Crystal & Symmetry & System & Method & Remark & Result & measured \\
\hline
hexagonal NiRu₂ & P6̄2m & - & vdW-DF & doubtful: it includes the strain energy of another functional's geometry & ΔH_f 0.2 eV atom⁻¹ & - \\
chalcopyrite cadmium germanium diarsenide & - & -0.75% biaxial strain in the (001) plane & DFT (r2SCAN) & doubtful: differences from other cells or methods may come from unequal k-meshes, smearings or other settings; without LO-TO splitting & highest Γ-point phonon frequency 264 cm^-1 & unstrained CdGeAs2 (I-42d): highest zone-centre phonon = 273.7 cm⁻¹ (room-temperature micro-Raman) \\
In3GaSe4 & Cmmm & - & DFT (PBE) & - & D(E) averaged from about 0.2 eV below to about 0.2 eV above E_F 0.378 states/eV per atom & - \\
orthorhombic SnHfSrBaO₆ & Pmmm & - & DFT (PBE) & doubtful & hole effective mass (harmonic mean over directions) 1.177 m₀ & - \\
CuPt-ordered Ga2PAs & R3m & - & GFN1-xTB (tight binding) & - & G_Hill 34.13 GPa; Young's modulus E in the Hill approximation 86.70 GPa; elastic stiffness c11 114.6 GPa; elastic stiffness c12 41.58 GPa; elastic stiffness c13 33.30 GPa; elastic stiffness c33 120.4 GPa & - \\
hexagonal molybdenum mononitride & P6₃/mmc & - & DFT (PBE) & - & D(E) averaged from about 0.2 eV below to about 0.2 eV above E_F 0.376 states/eV per atom & - \\
monoclinic ordered InSe₀.₅S₀.₅ & Pm & -1% uniaxial strain along [100] & HSE06@PBE & - & calculated energy band gap 1.2 eV & - \\
hexagonal Pb₂KPCl₂ & P6̄m2 & - & PBE+D3(BJ) & - & compression modulus 34 GPa & - \\
monoclinic SnGeSi₂O₈ & P2/m & - & DFT (PBEsol) & - & ΔH_f -2.2 eV atom⁻¹ & - \\
δ-niobium(III) nitride & - & - & DFT (r2SCAN) & doubtful & avg. Fermi velocity v_F 8.614 10⁵ m/s & - \\
wolframite-type nickel tungsten oxide & - & +0.75% uniaxial strain along [001] & PBEsol+U & - & CBM effective mass 1.16 m₀ & - \\
monoclinic Ta₂Zn₂NiO₈ & C2/c & - & PBE+U & - & ΔH_f -2.5 eV atom⁻¹ & - \\
monoclinic TaNb₂VO₈ & P2/m & +1% uniaxial strain along [100] & BLYP & doubtful & magnetization M 0.2 Bohr magnetons per atom & - \\
orthorhombic TaOTe & Pmn2₁ & - & DFT (PBEsol) & - & V/N 18 Å³ per atom & - \\
ilmenite-type zinc metatitanate & R3̄ & - & rev-vdW-DF2 & doubtful & CBM effective mass 3.38 m₀ & - \\
trigonal Ga₃NAs₂ & P3m1 & - & AM05 & - & D(E) averaged from about 0.2 eV below to about 0.2 eV above E_F 0.098 states/eV per atom & - \\
BaCaHf2O6 & P4/mmm & - & MACE-MPA-0 (machine-learned potential) & without LO-TO splitting & highest Γ-point phonon frequency 810 cm^-1 & - \\
ZrGeO4 & Cmmm & - & PW91 & - & CBM effective mass 0.34 m₀ & - \\
Co₂AsI & - & 2D sheet, on the lattice of Fe2AsI & DFT (PBEsol) & - & calculated energy band gap 0.0 eV & - \\
tetragonal Mn₂LaKO₆ & P4/mmm & spins ferromagnetic & DFT (PBE) & doubtful & D(E) averaged from about 0.2 eV below to about 0.2 eV above E_F 0.135 states/eV per atom; degree of spin polarisation around E_F 99.61 % & - \\
cristobalite-type boron arsenate & I4̄ & -1.5% biaxial strain in the (110) plane & DFT (PBEsol) & without LO-TO splitting & highest Γ-point phonon frequency 942 cm^-1 & - \\
rhombohedral ZrSi₄C₃Ge₂ & R3m & at 8 GPa & PBE+SOC & - & calculated energy band gap 0.0 eV & - \\
tetragonal dicopper antimonide & P4/nmm & -0.5% uniaxial strain along [110] & DFT (r2SCAN) & - & D(E) averaged from about 0.2 eV below to about 0.2 eV above E_F 0.272 states/eV per atom; E_strain 0.096 meV atom⁻¹; stress along the uniaxial loading direction (positive for tension) -0.412 GPa & - \\
monoclinic Mo₃NbSi₃Ge & Pm & - & DFT (r2SCAN) & - & calculated energy band gap 0.0 eV & - \\
tetragonal lanthanum orthoarsenate & I4₁/amd & at 16 GPa & DFT (r2SCAN) & - & V/N 14 Å³ per atom & - \\
orthorhombic SnZr₃Hf₄ & Pmm2 & -1.5% uniaxial strain along [010], other dimensions held & DFT (PBE) & - & calculated energy band gap 0.0 eV & - \\
rhombohedral chromium orthoborate & R3̄c & no spin & PBE+U & doubtful: it includes the strain energy of another functional's geometry & E − E(FM start) 3326 meV per Cr atom & - \\
BiSbS₃ & - & 2D sheet & WC & doubtful & CBM depth below vacuum 5.7 eV & - \\
rhombohedral Bi₃SbTe₆ & R3m & - & SevenNet-0+D3(BJ) (machine-learned potential) & - & V/N 33 Å³ per atom & - \\
monoclinic rhodium monosilicide & P2₁/c & -3.6% uniaxial strain along [001] & DFT (PBE) & - & V/N 13 Å³ per atom & unstrained RhSi (P21/c): volume = 13.04 Å³/atom (diffraction) \\
Ir2PdNiSi4 & Pm & - & MACE-MPA-0 (machine-learned potential) & - & wavenumber of the lowest-lying optical phonon at the Brillouin zone centre (negative if imaginary) 79.33 cm^-1 & - \\
monoclinic Y₃Sc₄N₇ & C2/m & - & r2SCAN+D3(BJ) & - & V/N 13 Å³ per atom & - \\